Calculated properties

With PBE+D3, we obtain for Sb1 Te3 (R3m, rhombohedral) (external pressure of 2 GPa) a calculated bandgap of 0.00 eV.
With GW (G0W0@PBE), we obtain for antifluorite Be2C (uniaxial [110] strain of +3%, laterally clamped) a calculated bandgap of 1.67 eV.
Measurements on BaTiO3 (perovskite, P4mm) at ambient pressure find a band gap of 3.3 eV (approximate). Calculations on orthorhombic perovskite BaTiO3 (external pressure of 9 GPa) with GW (G0W0@LDA) yield a calculated bandgap of 3.56 eV.
Calculations on α-BeCl2 (Ibam) (+4.5% uniaxial strain along [001]) with r2SCAN+D3(BJ) yield a calculated bandgap of 7.11 eV.
Experiment gives unstrained YTaO4 (P2/c) a band gap of 5.1 eV (powder, absorption edge and luminescence excitation). With PBEsol, we obtain for M'-YTaO4 (under biaxial strain of -1% in the (010) plane) a calculated bandgap of 3.96 eV.
With LDA, we obtain for Ga1 Hg1 O6 Sn2 (R3, rhombohedral) (under biaxial strain of +3% in the (0001) plane) a calculated bandgap of 0.00 eV.
In experiments on Hf1 O4 Si1 (amorphous), the band gap is 6.0 eV. Calculations on Hf1 O4 Si1 (P2, monoclinic) with HSE06 yield a calculated bandgap of 6.37 eV.
Calculations on S5 Se1 Sn6 (P-3m1, trigonal) (with the lattice vectors of Pb6S5Se) with PBE yield a calculated bandgap of 0.00 eV.